First-principles data

monoclinic WTi [P2_1/m], (001)-plane biaxial strain: +0.5%
functional: EAM (force field)
remark: without LO-TO splitting
highest phonon wavenumber at q = 0 (without LO–TO splitting): 304 1/cm

TiSeTe [P-3m1], +1% biaxial strain in the (0001) plane
functional: PBE+D3(BJ)
calculated energy band gap: 0.00 eV

monoclinic Al6P4SbAs [Cm]
functional: rVV10
remark: doubtful
directionally averaged hole effective mass (harmonic mean): 0.467 m_e

GeSiO4 [P21]
functional: PBE+D3(BJ)
calculated energy band gap: 3.71 eV

tetragonal niobium oxide trichloride (NbOCl3) [P4_2/mnm], under 1.5 GPa
functional: r2SCAN+D3(BJ)
directionally averaged hole effective mass (harmonic mean): 1.499 m_e

cubic CuAuTa6 [Pm-3]
functional: EAM (force field)
bulk modulus: 152 GPa

rhombohedral ordered GdGa1.2Al1.8 [R-3m]
functional: PBE+U
maximum atom-resolved spin moment: 6.930 μ_B

TiGeSi4N8 [Pm]
functional: r2SCAN
CBM effective mass: 1.43 m_e

tetragonal In2CO [P4/mmm]
functional: MACE-MPA-0 (machine-learned potential)
V/N: 13.7 Å³/atom

MnP-type palladium monogermanide
functional: PBEsol
calculated density: 9.390 g/cm3
average distance from each atom to its closest neighbor: 2.487 Å
unit-cell parameter a: 5.738 Å
b-axis length: 3.553 Å
c: 6.211 Å
mean Pd-site bond distance (CN = 10): 2.722 Å
measured: a = 5.8, b = 3.5 Å (powder, X-ray diffraction, on the paper's own axes)

rhombohedral ordered Sc0.6Al0.4N [R-3m], (0001)-plane biaxial strain: +1.6%
functional: PBE
V/N: 10.6 Å³/atom

GeSiN2O [P21], +3% biaxial strain in the (100) plane, other dimensions held
functional: GLLB-SC
directionally averaged hole effective mass (harmonic mean): 5.537 m_e

ZrS2 [P-3m1], -0.5% biaxial strain in the (0001) plane
functional: PET-OMat-S+D3(BJ) (machine-learned potential)
V/N: 21.7 Å³/atom

hexagonal ordered Ge1.5Si1.5N4 [P-6]
functional: r2SCAN
remark: doubtful: it includes the strain energy of another functional's geometry
formation energy: -0.71 eV atom⁻¹

tetragonal AlLaMgO4 [I4mm]
functional: PBEsol
CBM effective mass: 0.35 m_e

cubic GeC7 [P-43m], (001)-plane biaxial strain: +0.5%
functional: r2SCAN
V/N: 7.2 Å³/atom

hexagonal AlCd2Ca2As [P-6]
functional: PBEsol
unit-cell parameter a: 7.435 Å
c: 8.676 Å
calculated density: 4.881 g/cm3
average distance from each atom to its closest neighbor: 2.873 Å
minimum distance from Al to its nearest neighbors: 2.730 Å
longest center-to-vertex distance in the Al coordination polyhedron: 3.144 Å

rhombohedral BiBa2SbO6, (10-10)-plane biaxial strain: -0.8%
functional: MACE-MPA-0 (machine-learned potential)
V/N: 16.2 Å³/atom
measured: unstrained BiBa2SbO6 (R-3): volume 15.66 Å³/atom (diffraction)

rhombohedral Ti2CoMnO6 [R3]
functional: MACE-MPA-0 (machine-learned potential)
remark: not the ground state
single-crystal elastic constant C44: 33.90 GPa
polycrystalline Poisson's ratio ν (Hill average): 0.372
vL (polycrystal): 6.634 km/s
aggregate shear-wave velocity VS: 2.997 km/s
Debye temperature from elastic constants: 451.4 K

Bi2SeTe2 [Cm]
functional: r2SCAN+D3(BJ)
formation energy: -0.24 eV atom⁻¹
measured: Bi2SeTe2 (R-3m): formation enthalpy -0.232 eV/atom

tetragonal barium zirconium oxide (BaZrO3) [I4/mcm], -1.5% strain along the [001] axis, no transverse cell relaxation
functional: PBEsol
remark: doubtful
longest center-to-vertex distance in the Ba coordination polyhedron: 3.024 Å

tetragonal Ti2InKO6 [I-42m], under 4 GPa
functional: PBE
CBM effective mass: 0.47 m_e

wurtzite zinc monosulfide [P6_3mc], +3% strain along the [1-100] axis, no transverse cell relaxation
functional: Stillinger-Weber (force field)
strain energy: 5.476 meV atom⁻¹
uniaxial tensile stress (negative in compression): 2.973 GPa

zinc-blende AlAs [F-43m]
functional: PBEsol
V/N: 22.8 Å³/atom
measured: volume 22.67 Å³/atom (diffraction)